First-principles data

1. monoclinic PbB2Se3S in #5: r²SCAN average distance from Se to its 2 nearest neighbors 2.076 angstrom, average distance from S to its 2 nearest neighbors 1.916 angstrom
2. hexagonal Zr4InSnN2 in #187: r²SCAN ΔE_f -1.2 eV per atom
3. γ′-Pt3Al, -1.2% biaxial strain in the (001) plane: HSE D(E) averaged from about 0.2 eV below to about 0.2 eV above E_F 0.551 states/eV per atom, Fermi-surface average of v_F 4.569 10⁵ m/s, elastic strain energy 4.588 meV atom⁻¹, mean biaxial stress (tension positive) -4.470 GPa
4. tetragonal NiLi3 in #123: r²SCAN product of resistivity and electron mean free path in the ab plane 7.535 10⁻¹⁶ Ω m², out-of-plane (c-axis) ρλ product 18.38 10⁻¹⁶ Ω m²
5. Cd4ZnSSe4 in R3m: r²SCAN orientationally averaged effective hole mass (harmonic average) 0.294 m_e
6. tetragonal Mn2RuAl2Ga in #107: optB88-vdW (remark: doubtful: it includes the strain energy of another functional's geometry) ΔH_mix relative to Mn2RuAl3 (P4/mmm) and Mn2RuGa3 (P4/mmm) -8.630 meV atom⁻¹
7. AlB2-type MgB2 in P6/mmm, +3% uniaxial strain along [11-20]: r²SCAN lattice parameter c 3.506 angstrom, density 2.599 g cm⁻³, mean NN distance 2.008 angstrom, shortest center-to-vertex distance in the Mg coordination polyhedron 2.488 angstrom, longest Mg bond length in the first coordination shell 2.519 angstrom, ⟨ε_⊥⟩ -0.279 % [experimental value: unstrained MgB2 (AlB2 type, P6/mmm): density 2.62 g/cm³ (powder, directly measured); unstrained MgB2 (P6/mmm): a = 3.086, c = 3.528 Å (powder XRD)]
8. monoclinic SiC2O4 in #15: HLE17 (remark: doubtful) electron effective mass m* 5.10 m_e
9. orthorhombic Nb11Ni in #71: r2SCAN+rVV10 V/N 17 Å^3/atom
10. hexagonal TiNbGeC in #186: r²SCAN room-temperature resistivity 27 micro-ohm cm
11. tetragonal ScAlN2 in #99: SCAN (remark: doubtful: it includes the strain energy of another functional's geometry) ΔE_f -1.7 eV per atom
12. monoclinic YGa2AlN4 in #6: SevenNet-l3i5 (machine-learned potential) V/N 13 Å^3/atom
13. trigonal WSn2SSe5 in #156: rVV10 V/N 25 Å^3/atom
14. trigonal W2Mo2S7Se in #156: rVV10 theoretical smallest valence-to-conduction band gap at the same k-point 1.171 eV
15. cubic NiAgAl2 in #225: GGA-PBEsol B_0 142 GPa
16. NbGeAs in I4mm: LDA (remark: without LO-TO splitting) ω_max(Γ) 236 cm^-1
17. hexagonal IrCu3 in #194: GGA-PBEsol D(E) averaged from about 0.2 eV below to about 0.2 eV above E_F 0.945 states/eV per atom
18. orthorhombic ZnY2O4 in #63: vdW-DF-cx electron effective mass m* 0.37 m_e
19. trigonal InSbTeO6 in #149: GGA-PBEsol single-crystal elastic constant C44 12.90 GPa, Poisson's ratio (Voigt–Reuss–Hill average) 0.315, longitudinal sound speed in the polycrystalline material 4.067 km s⁻¹, transverse sound velocity v_t of the polycrystalline aggregate 2.112 km s⁻¹, θ_D from the mean sound velocity 279.3 K, orientationally averaged effective hole mass (harmonic average) 0.701 m_e
20. W2AlC in P63/mmc: PET-MAD-S 1.6 (machine-learned potential) V/N 13 Å^3/atom
21. 2H-zinc selenide: GGA-PBEsol V/N 22 Å^3/atom [experimental value: volume 22.39 Å³/atom (diffraction)]
22. cubic Hf3Pb in #221: r²SCAN V/N 22 Å^3/atom
23. rhombohedral InCrO2 in #166, +1% biaxial strain in the (11-20) plane: GGA-PBEsol D(E) averaged from about 0.2 eV below to about 0.2 eV above E_F 0.366 states/eV per atom, Fermi-surface average of v_F 2.546 10⁵ m/s, highest spin magnetic moment among all atomic sites 2.458 μ_B, elastic strain energy 2.154 meV atom⁻¹, mean biaxial stress (tension positive) 2.573 GPa
24. tetragonal MoCr7 in #139: HSE lowest optical phonon frequency at Γ (imaginary shown as negative) 49.72 cm^-1